Simulation summary

r2SCAN+rVV10 gives PdAgC2 (P6_3/mmc, #194) a mean atomic volume of 12.5 Å^3/atom.

r²SCAN predicts that CdIn2PbO6 (R3, #146) has a mean atomic volume of 13.3 Å^3/atom.

PET-MAD-S 1.6 (machine-learned potential) gives Cd5Se4Te (I4/mmm, #139) a mean atomic volume of 24.1 Å^3/atom.

HSE06 predicts that V4C (I4_1/amd, #141) has a mean atomic volume of 11.6 Å^3/atom.

BEEF-vdW predicts that InGaB2Sb4 (Amm2) has a mean atomic volume of 25.6 Å^3/atom.

LDA gives SrCa2LaRu (P4/mmm) a mean atomic volume of 33.1 Å^3/atom.

HSE06+D3(BJ) predicts that W4S5Se3 (P3m1, #156) has a mean atomic volume of 17.5 Å^3/atom.

HSE06 gives BaGa2O4 (barium gallate) (Ama2, #40) a mean atomic volume of 15.9 Å^3/atom.

GGA-PBEsol predicts that InAl2P3 (Imm2) (at 2 GPa) has a mean atomic volume of 21.4 Å^3/atom.

r²SCAN gives CsRbTe (P4/nmm, #129) (-1.5% biaxial strain in the (001) plane) a mean atomic volume of 55.0 Å^3/atom.

HSE06 gives RhB (rhodium monoboride) (P-6m2, #187) a mean atomic volume of 10.2 Å^3/atom.

GGA-PBEsol gives Mg3Zn3S5Se (P3m1, #156) a mean atomic volume of 21.4 Å^3/atom.

BEEF-vdW predicts that LaLiSTe (R-3m, #166) has a mean atomic volume of 28.2 Å^3/atom.

MS0 predicts that SrLi2GeS2Se2 (C2, #5) (+1% biaxial strain in the (001) plane) has a mean atomic volume of 23.1 Å^3/atom.

GGA-PBEsol gives Au6LiAg (Cmmm, #65) (+0.75% uniaxial strain along [010]) a mean atomic volume of 16.5 Å^3/atom.

vdW-DF2 gives rock-salt cesium fluoride (Fm-3m, #225) a mean atomic volume of 28.2 Å^3/atom. As measured, it has a volume of 27.11 Å³/atom (diffraction).